Computed values

LDA predicts that zinc blende InSb has an atomic volume of 33.7 Å^3/atom. As measured, it has a volume of 33.98 Å³/atom (diffraction).
PBEsol gives the Y-In compound YIn<sub>2</sub> in P4/nmm, No. 129 an atomic volume of 25.4 Å^3/atom.
PET-OMAD-S+D3(BJ) (machine-learned potential) gives tetragonal rutile SnO<sub>2</sub> an atomic volume of 12.0 Å^3/atom. As measured, it has a volume of 11.92 Å³/atom (diffraction).
PET-OMat-S (machine-learned potential) gives AlGa<sub>6</sub>As<sub>6</sub>Sb in Cm, No. 8 ((001) in-plane biaxial strain of -0.8%) an atomic volume of 24.4 Å^3/atom.
r2SCAN gives ordered In<sub>0.6</sub>Ga<sub>0.4</sub>As in R3m, No. 160 ((11-20) in-plane biaxial strain of +1.6%) an atomic volume of 26.8 Å^3/atom.
PET-MAD-S 1.6+D3(BJ) (machine-learned potential) gives WSSe in P-6m2, No. 187 ((0001) in-plane biaxial strain of +2.4%) an atomic volume of 20.0 Å^3/atom.
MACE-MPA-0 (machine-learned potential) predicts that RuRhAl2 in P4/mmm (-1% uniaxial strain along [110]) has an atomic volume of 13.5 Å^3/atom.
PBEsol predicts that In<sub>5</sub>BN<sub>6</sub> in P31m, No. 157 has an atomic volume of 13.4 Å^3/atom.
PET-OMat-S+D3(BJ) (machine-learned potential) gives the zirconium tin sulfide ZrSn<sub>4</sub>S<sub>10</sub> in P-3m1, No. 164 an atomic volume of 22.4 Å^3/atom.
PBEsol gives In<sub>3</sub>PAs<sub>2</sub> in Cmc2<sub>1</sub>, No. 36 an atomic volume of 27.2 Å^3/atom.
RPBE gives the cesium gold selenide CsAu<sub>3</sub>Se<sub>2</sub> in P-3m1, No. 164 ((10-10) in-plane biaxial strain of -2.25%) an atomic volume of 37.7 Å^3/atom. As measured, unstrained CsAu3Se2 (P-3m1) has a volume of 29.64 Å³/atom (diffraction).
r2SCAN predicts that the potassium magnesium lanthanum hydride KMgLaH<sub>6</sub> in P3m1, No. 156 has an atomic volume of 11.7 Å^3/atom.
PBEsol predicts that the Sc-Cd-Pb compound Sc<sub>4</sub>CdPb in P-6m2, No. 187 has an atomic volume of 22.4 Å^3/atom.
PBE gives the tin phosphide Sn<sub>3</sub>P<sub>4</sub> in P6<sub>3</sub>/m, No. 176 an atomic volume of 31.0 Å^3/atom.
PBE+D3(BJ) gives 3R-GaSe ((0001) in-plane biaxial strain of -1%) an atomic volume of 24.1 Å^3/atom. Experimentally, unstrained GaSe (P63/mmc) has a volume of 24.24 Å³/atom (diffraction).
SevenNet-0 (machine-learned potential) predicts that Ba3ZrTi2O9 in P4/mmm has an atomic volume of 13.9 Å^3/atom.
PBEsol gives WCu in R-3m an atomic volume of 13.9 Å^3/atom.
PBEsol gives Ga2AlP3 in P3m1 an atomic volume of 20.2 Å^3/atom.
CHGNet 0.3.0 (machine-learned potential) gives LaYIn2O6 in P3m1 an atomic volume of 14.0 Å^3/atom.
PBE predicts that ordered Hf<sub>0.5</sub>Zr<sub>0.5</sub>CuSi<sub>2</sub> in P4mm, No. 99 ((001) in-plane biaxial strain of -1%) has an atomic volume of 15.3 Å^3/atom.
CHGNet 0.3.0 (machine-learned potential) gives the cobalt tantalum oxide CoTa<sub>2</sub>O<sub>6</sub> in C2/m, No. 12 ((001) in-plane biaxial strain of -1.6%) an atomic volume of 12.4 Å^3/atom. In experiments on unstrained CoTa2O6 (P42/mnm), the volume is 11.43 Å³/atom (diffraction).
PET-OMat-S (machine-learned potential) gives the Pt-In-Sn compound Pt<sub>3</sub>In<sub>3</sub>Sn<sub>2</sub> in Pm, No. 6 an atomic volume of 21.7 Å^3/atom.
PBEsol gives MoBC in P-6m2 an atomic volume of 8.4 Å^3/atom.
PET-OMAD-S (machine-learned potential) gives CdSbSnBr in Pmmn, No. 59 an atomic volume of 27.3 Å^3/atom.